Computed values

Within r2SCAN+D4, PtTe2 (platinum ditelluride) (space group P-3m1) is found to have a mean atomic volume of 25.1 Å3/atom. Experiment gives PtTe2 (P-3m1) a volume of 24.43 Å³/atom (diffraction).
Within r2SCAN+U, VAlO3 (space group R3c) is found to have an enthalpy of formation of -2.92 eV/atom.
Within strained cells' stresses (r2SCAN), SnWO4 (space group Pnna) (temperature: 900, bands: hse06, carriers: electrons, doping: 19) is found to have a P-wave modulus M as provided to AMSET of 140 GPa.
Nb3CuO8 (space group P-1) (temperature: 300) was studied in HSE06, where its lattice thermal conductivity along the c axis at 300 K (BTE, HSE06) equals 3.36 W/(m·K).
AgFeGe2O6 (space group C2/c) (temperature: 300) was studied in r2SCAN+U (remark: without scattering by spins), where its phonon thermal conductivity κ_ph in the direction where it is highest, from the Boltzmann equation with r2SCAN+U at 300 K equals 2.46 W/(m·K), its orientation-averaged κ_ph at 300 K with all elements monoisotopic (Boltzmann transport, r2SCAN with a Hubbard U correction) equals 2.16 W/(m·K), its r2SCAN+U phonon thermal conductivity in the a direction at 300 K from Boltzmann transport theory equals 1.98 W/(m·K), its b-axis lattice thermal conductivity κ_l at T = 300 K from Boltzmann transport theory at the r²SCAN+U level equals 2.02 W/(m·K) and its κ_L along c at 300 K (r2SCAN+U, phonon BTE) equals 2.44 W/(m·K).
Ti7Pd9Sb9 (space group C2) was studied in PBEsol, where its K_0 equals 121 GPa.
WYB4 (space group Pbam) was studied in r2SCAN+rVV10, where its ρ equals 8.29 g/cm3, its formation energy with respect to competing phases equals -44 meV/atom and its atomisation energy per atom equals 6.97 eV/atom.
Within r2SCAN, LaNdO4 (space group Cm) is found to have a Debye velocity v_D of 3.31 km s⁻¹, a highest acoustic velocity v_max over all propagation directions of 6.18 km s⁻¹, a slowest speed of sound in any crystal direction of 2.65 km s⁻¹, a Z_ac (polycrystalline) of 36.7 MRayl and a Cahill–Watson–Pohl κ_L,min at T = 300 K of 0.94 W/(m·K).